First-principles data

Crystal & Space group & Case & observed & Method & Remark & Calculated band gap [eV] \\
\hline
InCuSiS$_{4}$ & I$\bar{4}$ & - & - & HSE06 & - & 2.72 \\
Lu$_{2}$PbSe$_{4}$ & I$\bar{4}$m2 & - & - & r2SCAN+rVV10 & - & 1.52 \\
KHPO$_{3}$F & P2$_{1}$/c & - & - & an optimally tuned hybrid & - & 9.81 \\
K5Na3O4 & I-42m & - & - & HSE06 & - & 3.22 \\
GaCuLa$_{2}$O$_{6}$ & R$\bar{3}$ & - & - & r2SCAN & - & 0.91 \\
Sr3In2P4 & Pnnm & - & - & r2SCAN & - & 0.99 \\
Mn3Br8 & C2/m & - & - & r2SCAN+U+rVV10 & - & 0.00 \\
NiLa$_{2}$KO$_{5}$ & P2$_{1}$/c & - & - & r2SCANh & - & 1.97 \\
WCs$_{2}$S$_{4}$ & Ama2 & - & - & HSE06 & - & 3.16 \\
Al2GdGe2 & P-3m1 & - & - & PBE & - & 0.00 \\
LaAuCd & P-62m & - & - & r2SCAN & - & 0.00 \\
AuHo$_{3}$O$_{6}$ & P$\bar{1}$ & - & - & HSE06 & 4f levels left out & 3.65 \\
Ruddlesden-Popper Mn$_{2}$Sr$_{3}$O$_{7}$ & - & - & - & r2SCAN & - & 1.14 \\
CsB$_{6}$ & Pm$\bar{3}$m & - & - & PBE & - & 0.00 \\
NaCl$_{3}$ & Pc & - & - & HSE06 & - & 3.89 \\
NaCl & C2/m & - & NaCl (Fm-3m): band gap 9.0 eV & r2SCAN & - & 5.68 \\
K2UO4 & I4/mmm & - & - & HSE06 & - & 3.92 \\
Ca2Al2SiO7 & P21 & - & Ca2Al2SiO7 (tetragonal, P-421m): optical gap 5.74 eV (powder, host absorption edge, undoped, diffuse reflectance) & r2SCAN & - & 5.11 \\
Hg$_{6}$UTh & P4/mmm & - & - & PBE & - & 0.00 \\
InPtTiLi & F$\bar{4}$3m & start: HSE06 & - & GW (G0W0 from HSE06) & - & 1.21 \\
ordered GeSe$_{0.5}$S$_{0.5}$ & P2$_{1}$/m & - & GeSe0.5S0.5 (alloy, Pnma): band gap 1.28 eV (optical absorption) & HSE06 & - & 1.44 \\
Cs2RbAuF6 & I4/mmm & - & - & HSE06 & - & 3.04 \\
Ta$_{2}$TiC$_{2}$ & R$\bar{3}$m & - & - & r2SCAN+rVV10 & - & 0.00 \\
TlAgF2 & Fm-3m & - & - & HSE06 & - & 3.10 \\
Rb5Sc3Mo2Se10 & C2/m & - & - & HSE06 & - & 2.04 \\
Al$_{5}$Fe$_{2}$Ti & I4/mmm & - & - & r2SCAN & - & 0.00 \\
PdBrF & P3m1 & - & - & HSE06 with spin-orbit coupling & - & 2.27 \\
SnEuLi$_{2}$ & Fm$\bar{3}$m & - & - & r2SCAN & - & 0.00 \\
Sr$_{2}$Sb$_{2}$O$_{2}$S$_{3}$ & P$\bar{1}$ & - & Sr2Sb2O2S3 (P21/c): band gap 2.44 eV (powder, diffuse reflectance) & HSE06 & - & 2.02 \\
ZrBaF$_{6}$ & Fm$\bar{3}$m & - & - & HSE06 & - & 9.16 \\
Be$_{3}$Se$_{2}$S & Cmc2$_{1}$ & - & - & HSEsol & - & 4.05 \\
CsBC$_{2}$N$_{4}$ & I$\bar{4}$2d & - & - & r2SCAN+rVV10 & - & 3.49 \\